Computed values

yttrium actinium fluoride YAcF₆ (P-6) | PBEsol ΔSCF, scaled to measurement | estimated position of the lowest-energy 4f–5d absorption of trivalent cerium 5.13 eV